{"compound": "ordered PbSe0.5Te0.5", "space_group": "R-3m, #166", "method": "PBE", "calculated band gap [eV]": 0.72, "experimental value": "PbSe0.5Te0.5 (alloy, Fm-3m): band gap = 0.3 eV (300 K, optical gap)"}
{"compound": "wurtzite aluminum nitride", "system": "ε = +1.5% along [11-20], all other strain components zero", "method": "PBEsol", "low-frequency dielectric constant": 8.8, "experimental value": "unstrained AlN (P63mc): static permittivity = 8.8 (298 K)"}
{"compound": "Ge2SiP3", "system": "nanosheet, ε_biax = +1.5% in plane", "method": "HSE06@PBE", "calculated min. direct gap [eV]": 2.350}
{"compound": "PbSi5C2Ge4", "space_group": "Pm", "system": "on the lattice of SnSi5C2Ge4", "method": "optB88-vdW", "remark": "doubtful", "DOS near E_F (about ±0.4 eV) [states/eV per atom]": 0.243}
{"compound": "ordered NbW0.5Mo0.5", "space_group": "Pmm2, #25", "system": "pressurized to 12 GPa", "method": "PBE", "mean atomic volume [A^3/atom]": 16.1}
{"compound": "BiAsSe2Te", "system": "nanosheet, ε_biax = +2% in plane", "method": "PBE", "remark": "doubtful", "E_vac − E_CBM [eV]": 5.22}
{"compound": "Fe2Co3Ga", "space_group": "P4/mmm, #123", "system": "+3% isotropic strain within the (100) plane", "method": "PBEsol", "DOS near E_F (about ±0.2 eV) [states/eV per atom]": 0.524, "spin polarisation of the electronic states near the Fermi level [%]": -30.04, "max. atomic spin moment m_s [Bohr magnetons]": 2.740, "mean in-plane stress (negative in compression) [GPa]": 7.263}
{"compound": "KLaRu2O6", "space_group": "I-42m, #121", "system": "+1.5% isotropic strain within the (001) plane", "method": "LAK", "DOS near E_F (about ±0.2 eV) [states/eV per atom]": 0.306, "spin polarisation of the electronic states near the Fermi level [%]": -89.63, "max. atomic spin moment m_s [Bohr magnetons]": 1.426}